crystal & symmetry & case & experiment & method & remark & result \\
\hline
WTiSi$_{3}$C$_{5}$ & P3m1 & point defect N$_\text{C}$ (next to 1 Si and 3 Ti), 1 in 20 & - & LAK & doubtful: the cells may differ in a second way, such as a distortion that only some of them made, so their differences needn't come from the stated change & mean density of states in a window of roughly ±0.4 eV centred on E$_{F}$ 0.274 states/eV per atom \\
HfTaC$_{2}$ & P3m1 & point defect Mn$_\text{Hf}$ (site 1 of 3), 1 in 9 & - & r²SCAN & doubtful: the run may have ended in a false, metastable or unconverged electronic or spin state & mean density of states in a window of roughly ±0.4 eV centred on E$_{F}$ 0.276 states/eV per atom; spin polarization near E$_{F}$ 0.53 %; net spin magnetic moment per cell 0.260 μB; largest local spin magnetic moment μ$_{spin}$ 0.230 μB \\
IrCuAl2 & Cmme & - & - & LAK & - & mean density of states in a window of roughly ±0.4 eV centred on E$_{F}$ 0.078 states/eV per atom \\
VSiSb & P4/nmm & (100) slab, 5.3 Å film & - & GGA-PBEsol & - & surface energy per unit area 1.9 J/m^2 \\
Mg$_{2}$Hf$_{2}$Ti & I4/mmm & (110) slab, 4.2 Å film & - & r²SCAN & - & mean density of states in a window of roughly ±0.2 eV centred on E$_{F}$ 1.129 states/eV per atom \\
RaTe & - & (110) film, about 13 Å thick, with Ba for the outermost Ra & - & HSE & - & electron affinity 2.4 eV \\
Ti$_{2}$GaC & R-3m & neutral point defect V$_\text{C}$, 28-atom cell, from the pure elements & - & SevenNet-l3i5 (machine-learned potential) & - & formation energy E$_{f}$ 2.7 eV \\
CaAgGe$_{2}$ & - & film with its surfaces parallel to the (010) planes, about 8 Å thick (on the ordered crystal's own axes), with Cd for the outermost Ag & - & GGA-PBEsol & - & mean density of states in a window of roughly ±0.2 eV centred on E$_{F}$ 0.321 states/eV per atom \\
MgLu$_{2}$TiO$_{6}$ & R-3 & (11-20) slab, 5.4 Å film & - & r2SCAN+rVV10 & - & electron affinity 2.6 eV \\
Y$_{3}$RhAl$_{3}$Ge$_{2}$ & P-62m & - & - & HSE & - & calculated band gap 0.0 eV \\
MgGeO$_{3}$ ilmenite & - & point defect Ru$_\text{Ge}$, 25% Ru & undoped MgGeO3 (Pbca): optical gap = 5.68 eV (polycrystal, 295 K, diffuse reflectance) & BLYP & doubtful & calculated largest gap near E$_{F}$ 1.677 eV \\
In$_{3}$Ga$_{4}$AlN$_{8}$ & R3m & point defect Ge$_\text{In}$ (site 2 of 3), 1 in 9 & - & PET-OMat-S+D3(BJ) (machine-learned potential) & - & ΔE$_{sub}$ -0.9 eV \\
PtNb2S4Se2 & C2/m & - & - & vdW-DF3-opt1 & - & calculated band gap 0.0 eV \\
La6RhCo2 & P-31m & (11-20) surface, 13.9 Å film & - & GGA-PBEsol & - & surface energy per unit area 0.9 J/m^2 \\
YNi$_{4}$P$_{2}$ & P4$_{2}$/mnm & (001) slab, 7.1 Å film & - & r²SCAN & - & surface energy per unit area 1.9 J/m^2 \\
Mg$_{3}$Cd$_{3}$Se$_{4}$Te$_{2}$ & P3m1 & neutral point defect Mg$_\text{Se}$ (site 2 of 4), 48-atom cell & - & r²SCAN & - & mean outward relaxation of the nearest neighbours around the defect -0.272 Å \\
CdSnSeTe & R3m & sheet, 2 layers & - & r2SCAN+D3(BJ) & doubtful & E$_{vac}$ − E$_{F}$ 4.5 eV \\
CsNaTe & P4/nmm & (100) slab, 13.1 Å film & - & HSE & - & electron affinity 1.8 eV \\
Cs$_{2}$NiH$_{4}$ & I4/mmm & (100) slab, 6.1 Å film & - & MS0 & - & electron affinity 1.0 eV \\
Pt$_{2}$Si & P31m & point defect Pb$_\text{Si}$ (site 1 of 2), 1 in 9 & - & HSE & - & mean density of states in a window of roughly ±0.4 eV centred on E$_{F}$ 0.140 states/eV per atom \\
CsRbCd$_{2}$P$_{2}$ & P-3m1 & (11-20) slab, 4.4 Å film & - & r²SCAN & - & electron affinity 0.9 eV \\
CoPdP & P4/nmm & (100) slab, 7.1 Å film & - & TM & - & E$_{vac}$ − E$_{F}$ 4.8 eV \\
Pb2SSe & Pmn21 & (100) surface, 4.3 Å film & - & r²SCAN & - & electron affinity 3.1 eV \\
SrGeN$_{2}$ & P2$_{1}$/c & neutral point defect V$_\text{Sr}$, 32-atom cell & - & HSE & - & mean outward relaxation of the nearest neighbours around the defect 0.130 Å; maximum host-atom displacement 0.435 Å \\
Ge5Si & P21 & - & - & r²SCAN & - & cell length a 3.966 Å; lattice parameter b 6.549 Å; cell length c 10.48 Å \\
MgZr$_{3}$Co$_{2}$ & P4/mmm & (101) slab, 8.8 Å film & - & HSE & - & calculated band gap 0.0 eV \\
YFBr$_{2}$ & - & point defect Te$_\text{Br}$ in a sheet, 1 in 18 & - & GGA-PBEsol & - & net spin magnetic moment per cell 1 μB; largest local spin magnetic moment μ$_{spin}$ 0.625 μB \\
Pd$_{5}$Te & Cmmm & neutral point defect V$_\text{Pd}$ (site 1 of 3), 36-atom cell & - & GGA-PBEsol & - & mean density of states in a window of roughly ±0.4 eV centred on E$_{F}$ 0.779 states/eV per atom \\
CaZnO$_{2}$ & P3$_{1}$21 & (10-10) slab, 11.0 Å film & - & HISS & - & electron affinity 1.8 eV \\
ordered Sn$_{1.5}$Ge$_{1.5}$Cl$_{8}$ & P1 & - & - & rVV10 & - & atomic volume 26 Å³ per atom \\
La$_{3}$Pt$_{2}$NiIn$_{3}$ & P-62m & - & - & GGA-PBEsol & - & calculated band gap 0.0 eV \\
Cs$_{2}$PtF$_{4}$Cl$_{2}$ & I4/mmm & (100) slab, 13.9 Å film & - & HSE & - & calculated E$_{g}$^dir 3.702 eV \\